compound & space group & system & functional & remark & result & experiment \\
\hline
SrPb$_{2}$SnTe$_{3}$S & Pm & uniaxial ε_[100] = +2%, ε$_{⊥}$ = 0 & LAK & - & calculated E$_{g}$ (direct) 1.200 eV & - \\
In$_{3}$Al$_{3}$PSb$_{5}$ & Pmm2 & - & PET-MAD-S 1.6 (machine-learned potential) & doubtful: it relaxed to a cell whose proportions differ from the given one's by over 8% & mean atomic volume 24.8 A^3/atom & - \\
Ru$_{2}$Ir$_{9}$Co & P4/mmm & -2.4% (001) biaxial strain & r2SCAN & doubtful & net magnetization 0.18 μB/atom & - \\
3R-gallium selenide & - & +0.5% [11-20] uniaxial strain & r2SCAN+D3(BJ) & - & mean atomic volume 24.6 A^3/atom & unstrained GaSe (P63/mmc): volume 24.13 Å³/atom (diffraction) \\